compound; space group; case; method; remark; result; expt.
scheelite CaWO4; -; -; GGA-PBEsol; -; mean atomic volume 12.8 Å³/atom; volume 13.03 Å³/atom (diffraction)
Zn2Al2Se3Te2; No. 164; -; HSE06+D3; -; mean atomic volume 25.1 Å³/atom; -
Rb2NaRhH6; No. 164; -; DD-RSH-CAM; -; theoretical E_g 6.39 eV; -
CaTlO6Br; No. 149; -; r²SCAN; -; "density 5.769 g/cm3; average nearest-neighbor distance 1.914 angstrom; lattice constant a 5.358 angstrom; unit-cell edge length c 4.867 angstrom; mean distance between the bromine site and the 6 closest atoms 1.798 angstrom"; -
Ga3BP4; No. 160; uniaxial [0001] strain of +1%; GGA-PBEsol; without LO-TO splitting; highest phonon wavenumber at q = 0 (without LO–TO splitting) 707 cm⁻¹; -
Hg2Te2Se3S; No. 8; (001) plane strained biaxially by +0.75%; rVV10; without LO-TO splitting; highest phonon wavenumber at q = 0 (without LO–TO splitting) 270 cm⁻¹; -
Ba2AlTaO6; No. 225; -; GGA-PBEsol; -; electron effective mass 0.84 mₑ; -
Cd3Zn4Se7; No. 160; (0001) plane strained biaxially by +2%; MACE-MPA-0+D3(BJ) (machine-learned potential); -; mean atomic volume 25.9 Å³/atom; -
TaGaP; No. 129; -; WC; -; DOS near E_F (about ±0.2 eV) 0.374 states/eV per atom; -
CsMgN3O6; No. 146; -; SevenNet-0 (machine-learned potential); -; mean atomic volume 14.8 Å³/atom; -
K3SbTe3; No. 160; -; GGA-PBEsol; -; "density 3.902 g/cm3; average nearest-neighbor distance 3.085 angstrom; lattice constant a 11.34 angstrom; unit-cell edge length c 7.124 angstrom; mean distance between the potassium site and the 7 closest atoms 3.627 angstrom"; -
Pd2AuIn; No. 123; -; PET-OMAD-S (machine-learned potential); -; "shear modulus (VRH average) 50.93 GPa; Young's modulus E in the Hill approximation 137.7 GPa; elastic stiffness c11 212.3 GPa; elastic stiffness c12 110.6 GPa; elastic stiffness c13 140.6 GPa; elastic stiffness c33 186.5 GPa"; -
YPd2Al3; P6/mmm; -; LDA; -; mean atomic volume 16.7 Å³/atom; -
ZrHfNbN3; No. 156; (0001) plane strained biaxially by -1.5%; GGA-PBEsol; -; mean atomic volume 11.0 Å³/atom; -
ordered Cd0.75Zn0.25Te; No. 38; +3% strain along [100], no Poisson relaxation; PET-OMat-S+D3(BJ) (machine-learned potential); -; softest optical mode frequency at q = 0 (negative if unstable) 23.38 cm⁻¹; -
NiZnAs; No. 216; -; MACE-MPA-0 (machine-learned potential); -; "longitudinal sound speed in the polycrystalline material 4.563 km s⁻¹; transverse elastic wave velocity in the polycrystal 2.028 km s⁻¹; elastic Debye temperature θ_D 273.2 K"; -
AgIn3Sb2Te2; P-4m2; +1% biaxial strain in the (001) plane; r²SCAN; -; softest optical mode frequency at q = 0 (negative if unstable) 29.28 cm⁻¹; -
Mg2V2O7; No. 12; (100) plane strained biaxially by -1%; EV93; -; "average high-frequency dielectric constant 4.095; n_∞ (orientational average) 2.024"; -
In2Au3Sb5; No. 160; -; GGA-PBEsol; -; "lattice constant a 4.450 angstrom; unit-cell edge length c 53.75 angstrom; density 7.724 g/cm3; average nearest-neighbor distance 2.684 angstrom"; -
Pb4CdS3Se2; No. 107; -; vdW-DF-cx; -; mean atomic volume 26.3 Å³/atom; -
CdWS4; No. 88; -; vdW-DF2; doubtful: it relaxed to a cell whose proportions differ from the given one's by over 8%; theoretical E_g 0.12 eV; -
WSTe; No. 160; (0001) plane strained biaxially by +2%; r2SCAN+D3(BJ); -; mean atomic volume 22.2 Å³/atom; -
Sr2InO3H; No. 107; -; TASK; -; electron effective mass 0.55 mₑ; -
AuNi5; No. 65; -; r²SCAN; -; total magnetic moment per atom 0.61 μB per atom; -